DFT results

[DFT-r2SCAN] NbCu2Co (P4/mmm, tetragonal): softest optical mode frequency at q = 0 (negative if unstable) = 110.5 cm⁻¹
[DFT-HSE06] Pd2BiTe (P-6m2, hexagonal), under uniaxial strain of +1.2% in the [1-100] direction: calculated bandgap energy = 0.0 eV
[DFT-PBEsol] Ba2CdO3 (Pnma, orthorhombic): volume = 18 Å³/atom
[rMS-RPBEl] CoTaMo4 (Cmmm, orthorhombic), same cell size and shape as TiTaMo4: magnetic moment per atom = 0.4 μ_B/atom
[SevenNet-0 (machine-learned potential)] TiTaGe (I4/mmm, tetragonal): bulk elastic modulus = 161 GPa
[DFT-PBEsol] CaAu3Ni2 (P6/mmm): polycrystalline transverse sound velocity = 2.120 km/s, Debye temperature derived from elastic moduli = 272.6 K
[PET-OMAD-S (machine-learned potential)] Li2ZnSi (F-43m, cubic): ΔE_f = -0.3 eV atom⁻¹
[DFT (LDA)] ordered Sc0.5Ga0.5N (P-3m1, trigonal): calculated bandgap energy = 0.4 eV
[DFT-r2SCAN] Cu3AsSe4 (I-42m, tetragonal): DOS within ~0.2 eV of E_F = 0.256 states/eV per atom
[r2SCAN+rVV10] RuCu4Au4 (I4/mmm, tetragonal): magnetic moment per atom = 0.2 μ_B/atom
[BEEF-vdW] Cs2YScSe4 (P-3m1, trigonal): volume = 32 Å³/atom
[DFT (LDA)] PdCu8 (I4/mmm, tetragonal), under uniaxial strain of +1.2% in the [001] direction (remark: doubtful: the k-mesh, or the interpolation on it, may be too coarse): DOS within ~0.2 eV of E_F = 0.282 states/eV per atom
[DFT-PBEsol] Ta2V2NbCr7Mo4 (I-42m): ΔE_f = 0.0 eV atom⁻¹
[RPA@r2SCAN] CsBe4As3 (P4/mmm, tetragonal): ΔE_f = -0.4 eV atom⁻¹
[B1WC] wurtzite GaP (P63mc), +3% shear strain between [1-100] and [0001]: calculated bandgap energy = 2.1 eV [experiment: GaP (P63mc): band gap 2.19 eV (nanostructure, film, 10 K, photoluminescence excitation)]
[DFT-PBEsol] Y4SbTe3S (Cm), on the lattice of Sc4SbTe3S: DOS within ~0.2 eV of E_F = 0.229 states/eV per atom
[rVV10] C13H6F4O4Se (P212121) (remark: without LO-TO splitting): highest Γ-point phonon frequency = 3165 cm⁻¹
[HSE06+D3] C26H16Te2 (P21/c): calculated direct gap E_g,dir = 2.725 eV
[DFT-PBEsol] Co5Pd (P4/mmm, tetragonal), under biaxial strain of +3% in the (110) plane, other dimensions fixed: DOS within ~0.2 eV of E_F = 1.196 states/eV per atom, degree of spin polarisation around E_F = -74.46 %, largest local spin magnetic moment μ_spin = 1.769 Bohr magnetons, mean biaxial stress (tension positive) = 12.56 GPa
[r2SCAN+rVV10] VZrPtSe6 (P3m1): magnetic moment per atom = 0.1 μ_B/atom
[DFT-HSE06] CsCdCoH6 (P312), at 9 GPa (remark: doubtful): m_e* = 1.11 m0
[DFT-HSE06] BaVO3 (Cmmm, orthorhombic): ΔE_f = -2.7 eV atom⁻¹
[rVV10] SiCl4 (I-43m): C11 = 5.63 GPa, C12 = 7.10 GPa, C44 = 7.25 GPa
[LAK] RhAlCu2 (Pmm2, orthorhombic), under biaxial strain of -3% in the (001) plane: DOS within ~0.2 eV of E_F = 0.372 states/eV per atom
[DFT-HSE06] alpha-magnesium pyrovanadate, -3% uniaxial deformation along [010], cell otherwise fixed: softest optical mode frequency at q = 0 (negative if unstable) = 117.4 cm⁻¹
[DFT-PBEsol] A15 Ti3Ir, under uniaxial strain of +0.75% in the [110] direction (remark: doubtful: the cells may differ in a second way, such as a distortion that only some of them made, so their differences needn't come from the stated change): DOS within ~0.2 eV of E_F = 1.291 states/eV per atom
[LAK] 3R-molybdenum diselenide: m_e* = 0.58 m0 [experiment: MoSe2 (P63/mmc): electron mass 0.8 m_e (monolayer)]
[DFT-PBEsol] Mn3Al2Ge (Cmmm, orthorhombic): shear modulus (VRH average) = 81.10 GPa, Hill-averaged Young's modulus = 206.9 GPa, Poisson's ratio from the Hill-averaged bulk and shear moduli = 0.276, longitudinal wave velocity of the polycrystalline aggregate = 6.406 km/s, polycrystalline transverse sound velocity = 3.564 km/s, Debye temperature derived from elastic moduli = 507.4 K
[PET-OMat-S (machine-learned potential)] Ga6AlInAs7Sb (Cm), -1% uniaxial strain along [001]: strain energy = 0.684 meV atom⁻¹, uniaxial normal stress (compression negative) = -0.881 GPa
[r2SCAN+D3(BJ)] AgBiSb2Te4 (Pmmm) (remark: doubtful): DOS within ~0.4 eV of E_F = 0.459 states/eV per atom
[DFT-HSE06] TaRuW2Mo2 (I4/mmm): ΔE_f = 0.1 eV atom⁻¹
[DFT-r2SCAN] Hf4CoNi3Ge4 (I-42m), -1% biaxial strain in the (001) plane: cell parameter a = 5.306 angstrom, c lattice constant = 12.83 angstrom, volumetric mass density = 11.40 g/cm^3, mean nearest-neighbour (NN) spacing = 2.518 angstrom, minimum distance from Co to its nearest neighbors = 2.426 angstrom, longest Co–neighbour distance in the first coordination sphere = 2.808 angstrom